Crystal & Space group & System & Theory & Result & observed \\
\hline
tetragonal Mn$_3$Na$_2$S$_4$ & I$\bar{4}$2m & transition: Curie & r²SCAN fit to orders, Monte Carlo & Curie temperature from exchange parameters fitted to energies of magnetic configurations 325 K & - \\
tetragonal Sn$_2$AgNa$_2$ & I4$_1$/a & - & r2SCAN & average volume per atom 23.8 Å³ per atom & - \\
Li5PdSb2 & Pn-3m & - & r2SCAN & crystallographic density D$_x$ 4.79 g/cm³; formation energy with respect to competing phases 50 meV/atom; atomization energy per atom 2.80 eV atom⁻¹; DOS at E$_F$ 0.29 per eV per atom & - \\
TiSi2-type Al$_2$Ru & - & - & PBE & formation enthalpy -0.69 eV atom⁻¹ & - \\
orthorhombic AuKS & Cmcm & - & r2SCAN & modulus of rigidity 8 GPa; elastic modulus 22 GPa & - \\
triclinic VPbNaO$_4$ & P$\bar{1}$ & spin-unpolarized & r2SCAN & K$_0$ 31 GPa & - \\
orthorhombic Sr$_2$GeSe$_4$ & Ama2 & - & HSEsol & net magnetic moment μ 0.00 Bohr magnetons per atom & - \\
MoPt2-type Pt$_2$V & - & - & r2SCAN & formation enthalpy -0.61 eV atom⁻¹ & formation enthalpy -111.6 kJ/mol, or -0.3856 eV/atom (direct synthesis calorimetry at 1473 K) \\
hexagonal AgCaP & P$\bar{6}$2m & - & r2SCAN & modulus of rigidity 45 GPa; elastic modulus 112 GPa & - \\
orthorhombic AuRbTe & Cmcm & - & r²SCAN+rVV10 & net magnetic moment μ 0.00 Bohr magnetons per atom & - \\
TlAg2I3 & P-4m2 & - & r²SCAN+rVV10 & formation enthalpy -0.40 eV atom⁻¹ & - \\
tetragonal Mo$_2$Ra$_3$O$_5$N$_2$ & I4/mmm & - & r2SCAN & average volume per atom 16.1 Å³ per atom & - \\
tetragonal ZrY$_2$As$_2$ & P4/mbm & - & PBE & average volume per atom 22.5 Å³ per atom & - \\
tetragonal AgSrO$_2$ & P4/mmm & - & r2SCAN & O$_2$ release energy 1.25 eV per molecule; first-step weight loss due to O$_2$ release 3.5 % & - \\
triclinic LiClO$_4$ & P$\bar{1}$ & - & r²SCAN+rVV10 & crystallographic density D$_x$ 2.46 g/cm³; atomization energy per atom 3.09 eV atom⁻¹ & LiClO4 (orthorhombic, Pnma): density 2.428 g/cm³ \\
AgNiF3 & Pm-3m & - & PBE+U & average volume per atom 13.1 Å³ per atom & - \\